DFT results

| Formula | Space group | Case | Functional | Remark | Result | experiment |
|---|---|---|---|---|---|---|
| 3R-silver indium oxide | - | - | DFT (PBEsol) | - | cell volume per atom 14.6 Å³ per atom | volume = 14.63 Å³/atom (diffraction) |
| InAl3O6 | Cm | - | TPSS | - | electron effective mass 0.34 m_e | - |
| MgFeO2 | Pmmm | +1% biaxial strain in the (001) plane, other dimensions held | MACE-MPA-0 (machine-learned potential) | doubtful | E(ε) − E(0) 1.922 meV per atom; direction-averaged in-plane stress σip (positive for tension) 2.858 GPa | - |
| Cs2Sn2Cl3Br3 | P-4m2 | - | DFT (PBE) | - | formation energy from the elements -1.39 eV/atom | - |
| Hf2TiMoSi4 | Pm | -1% biaxial strain in the (001) plane | DFT (r2SCAN) | - | lattice constant a 5.024 angstrom; b-axis length 3.678 angstrom; unit cell dimension c 6.709 angstrom; density 8.213 g/cm3; mean distance to the closest neighbouring atom 2.491 angstrom; min. Mo–1NN distance 2.600 angstrom | - |
| YCo5 | P6/mmm | -1.5% biaxial strain in the (0001) plane, other dimensions held | DFT (PBEsol) | - | mean distance to the closest neighbouring atom 2.440 angstrom; min. Y–1NN distance 2.745 angstrom; longest Y–neighbour distance in the first coordination sphere 3.073 angstrom | - |
| PbSnI6 | R3 | +2.25% shear strain between [1-100] and [0001] | PBE0@PBE | doubtful: the k-points may have missed a band edge, or a crossing of bands | calculated lowest direct bandgap 1.909 eV | - |
| Pb2Hg3Te5 | I-4m2 | - | DFT (PBEsol) | - | formation energy from the elements -0.09 eV/atom | - |
| A-lanthana | - | +3% biaxial strain in the (0001) plane | DFT (PBEsol) | - | calculated lowest direct bandgap 3.882 eV | La2O3 (C-form, Ia-3): optical gap = 5.6 eV (film, onset of strong absorption, UV absorption edge) |
| Mo2S3Se | - | two-dimensional crystal | DFT (PBEsol) | - | formation energy from the elements -0.91 eV/atom | - |
| BaPbSn2O6 | Pmm2 | - | DFT (PBEsol) | - | calculated lowest direct bandgap 1.684 eV | - |
| InZnAlO4 | R3m | - | PET-MAD-S 1.6 (machine-learned potential) | - | lowest optical phonon frequency at Γ (imaginary shown as negative) 77.91 cm⁻¹ | - |
| GeSi7 | C2/m | +1.5% biaxial strain in the (010) plane, other dimensions held | GFN1-xTB (tight binding) | - | calculated lowest direct bandgap 0.409 eV | - |
| Au (gold) | - | - | TPSS | - | bulk modulus B0 166 GPa | bulk modulus = 173.2 GPa (300 K) |
| CdSnSi2O6 | C2/c | +1.2% biaxial strain in the (001) plane | HSE06@PBE | - | calculated energy band gap 4.03 eV | - |
| GaN (gallium(III) nitride) | - | -1.5% uniaxial strain along [0001] | DFT (PBEsol) | - | static k value 10.3 | unstrained GaN (wurtzite, P63mc): static permittivity = 8.9 |
| SnSi3 | P3m1 | +1.2% uniaxial strain along [1-100] | GFN1-xTB (tight binding) | - | E(ε) − E(0) 0.948 meV per atom; axial stress under uniaxial loading (tensile positive) 1.075 GPa | - |
| PtAl2 | I4/mmm | on the lattice of CoAl2 | DFT (PBE) | - | mean distance to the closest neighbouring atom 2.546 angstrom; average Pt-site bond length (8 nearest neighbors) 2.546 angstrom | - |
| Heusler Co2MnGa | Fm-3m | - | DFT (PBE) | - | DOS within ~0.2 eV of EF 0.529 states/eV per atom; average Fermi velocity 2.071 10⁵ m/s; DOS spin polarization near EF 75.91 %; largest on-site spin moment 2.605 μ_B | ordered moment = 3 μB (L21, for Mn) |
| AuNiO2 | P-4m2 | +1.2% uniaxial strain along [110] | DFT (PBEsol) | - | cell volume per atom 11.8 Å³ per atom | - |
| As2O2BrI | P4mm | - | PBE+D3 | without LO-TO splitting | highest Γ-point phonon frequency 459 cm⁻¹ | - |
| Pd3Cd3As2 | Pm | - | DFT (PBEsol) | - | cell volume per atom 18.2 Å³ per atom | - |
| ScInAl2O6 | P-3m1 | +2% uniaxial strain along [11-20], other dimensions held | SevenNet-0 (machine-learned potential) | - | E(ε) − E(0) 3.678 meV per atom; axial stress under uniaxial loading (tensile positive) 5.303 GPa | - |
| klockmannite CuSe | P63/mmc | - | PET-OMat-S (machine-learned potential) | - | cell volume per atom 20.4 Å³ per atom | volume = 19.31 Å³/atom (diffraction) |